Simulation summary

crystal & space group & case & theory & remark & result & experimental value \\
\hline
wurtzite BeTe & - & +1.5% biaxial strain in the (11-20) plane & DFT (r2SCAN) & without LO-TO splitting & highest zone-center phonon 483 cm⁻¹ & BeTe (F-43m): highest zone-centre phonon = 461 cm⁻¹ (film, Raman scattering) \\
BaFe₂C₂ & I4/mmm, no. 139 & -3% biaxial strain in the (001) plane & DFT (r2SCAN) & - & volume 13.3 Å³ per atom & - \\
1T-HfS₂ & - & +2.4% uniaxial strain along [1-100] & r2SCAN+rVV10 & - & energy relative to the unstrained cell 5.580 meV/atom; uniaxial stress, positive in tension 3.403 GPa & - \\
Zr₄RuCu & Cmmm, no. 65 & +1% biaxial strain in the (100) plane & hybrid DFT (HSE06) & without LO-TO splitting & highest zone-center phonon 230 cm⁻¹ & - \\